Computed values

ScPd5In4 [P4/mmm]
functional: r2SCAN-L
N(E) within ~0.4 eV of E_F: 0.396 states/eV per atom

Mg2Pd2In3 [C2/m, monoclinic]
functional: r²SCAN
cell volume per atom: 20.3 Å^3/atom

BaPdInGa [R3m], (11-20) surface, 8.9 Å film
functional: SevenNet-l3i5 (machine-learned potential)
surface energy γ: 0.51 J m⁻²

Mg3Y3PtSi2 [P-62m, hexagonal], (10-10) surface, 6.2 Å thin film
functional: LDA
remark: doubtful: it includes the strain energy of another functional's geometry
surface energy γ: 1.56 J m⁻²

V2MoMn [F-43m, cubic], (1 1 0) surface, 6.2 Å thin film
functional: WC
remark: doubtful: it includes the strain energy of another functional's geometry
surface energy γ: 3.31 J m⁻²

Mn2Fe5Al [I4/mmm, tetragonal], (1 0 0) surface, 7.7 Å thin film
functional: HSE
N(E) within ~0.2 eV of E_F: 0.319 states/eV per atom
spin polarisation of the electronic states near the Fermi level: -20.05 %
maximum local spin moment: 3.732 μB

scheelite-type cesium pertechnetate [I4_1/a, tetragonal], (0 0 1) surface, 10.4 Å thin film
functional: HLE16
electron affinity: 5.63 eV

Ti2GaSi3 [Amm2, orthorhombic]
functional: GGA-PBEsol
N(E) within ~0.2 eV of E_F: 0.330 states/eV per atom

WNi2 [P6/mmm, hexagonal]
functional: BEEF-vdW
enthalpy of formation: -0.01 eV/atom

barium nickel fluoride [Cmc2_1, orthorhombic]
functional: HSE
maximum local spin moment: 1.798 μB
measured: ordered moment 1.96 μB (for Ni, 4.2 K, powder neutron diffraction)

TaNi6Cu5 [P2/m, monoclinic], neutral V_Cu defect (next to 3 Cu, 8 Ni and 1 Ta), 24-atom cell, μ_i = μ_i(pure element)
functional: GGA-PBEsol
ΔE_f: 1.85 eV

La2PtAl3 [R-3m, rhombohedral], Sn_Al defect, substituted fraction x = 1/12
functional: HSE
substitutional energy: -0.09 eV